CrV2NbN4 [R3m] by DFT (PBEsol) -> volume 9.0 Å³ per atom
Au1 Ga2 La1 Ru1 [P4/nmm] by MACE-MPA-0 (machine-learned potential) (remark: doubtful: it relaxed to a cell whose proportions differ from the given one's by over 8%; without LO-TO splitting) -> top optical phonon 250 cm⁻¹
ordered V₂In₀.₅Al₀.₅C [P6̄m2], at 3 gigapascals by SOGGA -> volume 12.1 Å³ per atom
As1 Lu1 O3 [R3m] by DFT (PBEsol) -> bulk modulus 80 GPa
Nb5 Te2 [I4/mmm], +2% equibiaxial strain in (001), other strain components zero by rev-vdW-DF2 (remark: doubtful) -> energy relative to the unstrained cell 11.75 meV/atom
ordered TiSi₀.₅Ge₀.₅O₄ [Pmma] by r2SCAN meta-GGA -> computed smallest direct gap 1.590 eV
C5 Mo1 Si3 W1 [R3m] by MACE-MPA-0 (machine-learned potential) -> shear modulus (Hill average) 92.53 GPa, Young's modulus (Hill average) 235.8 GPa, elastic constant C11 314.7 GPa, elastic constant C12 91.36 GPa, elastic constant C13 112.8 GPa, elastic constant C33 305.1 GPa
cubic Heusler Mn₃Ga, (111) biaxial strain, ε = +2% by r²SCAN-L -> net moment 0.00 μB per atom [experiment: Mn3Ga (cubic D0_3, Fm-3m): saturation moment per atom 0.133 μB (film, 300 K, on V-buffered MgO, possible atomic disorder)]
ZrGaZn2 [I4/mmm] by PET-OMAD-S (machine-learned potential) -> volume 16.5 Å³ per atom
S1 Se1 Sn1 [Cmc2₁] by rev-vdW-DF2 -> volume 24.8 Å³ per atom
F2 Ge1 O6 P2 [P3̄] by r²SCAN+D3(BJ) -> density 3.436 g/cm³, mean distance to the nearest neighbour 1.548 Å, lattice constant a 4.803 Å, lattice constant c 6.498 Å, mean distance from the Ge site to its 6 nearest neighbours 1.864 Å
Mg3 S2 Se1 [P6₃mc] by r2SCAN meta-GGA -> density 2.519 g/cm³, mean distance to the nearest neighbour 2.467 Å, lattice constant a 4.085 Å, lattice constant c 19.70 Å, mean distance from the Mg site to its 4 nearest neighbours 2.490 Å
Ni3 Sb1 Sr4 [Pmm2] by r²SCAN+rVV10 -> density of states within about 0.2 eV of the Fermi level 0.570 states/eV per atom
TaTi4W5 [P4/mmm] by r2SCAN meta-GGA -> energy of formation 0.09 eV per atom
ordered Mg₃Si₀.₅Ge₁.₅ [Imma] by SevenNet-l3i5 (machine-learned potential) -> energy of formation -0.10 eV per atom
manganese selenide [P6₃/mmc], ↑↑↓↓ by HISS -> net moment 0.00 μB per atom
Sn1 W3 [Pm3̄n] by r2SCAN meta-GGA -> energy of formation 0.39 eV per atom
Fe2 Mn1 Pt9 [P4/mmm] by r2SCAN meta-GGA (remark: not the ground state) -> volume 14.8 Å³ per atom
Al1 C4 Cu1 N4 [P4̄3m] by r2SCAN meta-GGA -> volume 19.7 Å³ per atom
lithium orthotantalate [Pm] by DFT (PBEsol) -> energy relative to the Pmn21 order 165.2 meV/atom
Ni1 Sc3 [Cmcm], (001) biaxial strain, ε = -4.5% by OFR2 -> computed band gap 0.00 eV
pentaniobium trisilicide [I4/mcm], under uniaxial strain of -1.5% in the [100] direction by HISS -> density of states within about 0.4 eV of the Fermi level 0.311 states/eV per atom
vacancy-ordered double perovskite cesium hafnium bromide by DFT (PBEsol) (remark: without LO-TO splitting) -> top optical phonon 199 cm⁻¹
Ge6 Ta1 V2 [C222] by AM05 (remark: doubtful: it includes the strain energy of another functional's geometry) -> energy of formation -0.29 eV per atom
C18H12P4 [P-1], at 3 GPa by DFT-LDA -> hole mass (harmonic mean over directions) 0.540 m_e
ordered Pd₄Ga₃Sn₀.₅Ge₀.₅ [R3] by BEEF-vdW -> volume 16.2 Å³ per atom
Cd2 Ga1 Li1 S4 [I4̄] by HSE06 hybrid DFT -> volume 22.6 Å³ per atom
Co1 Nb1 Ru3 Ta3 [Amm2] by BEEF-vdW (remark: doubtful: it includes the strain energy of another functional's geometry) -> energy of formation -0.24 eV per atom
BeO [Fm-3m] by DFT (PBEsol) (remark: doubtful) -> static permittivity 176.9 [experiment: BeO (P63mc): static permittivity 7.35 (293 K, dielectric measurement at 2 MHz)]
HfZr2PtAu2Al3 [Amm2] by DFT (PBEsol) -> energy of formation -0.83 eV per atom
Cr1 F6 Sr1 [Fm3̄m] by MS-B86bl -> net moment 0.25 μB per atom
Hf4Fe3Rh [P4/mmm] by TASK -> net moment 0.37 μB per atom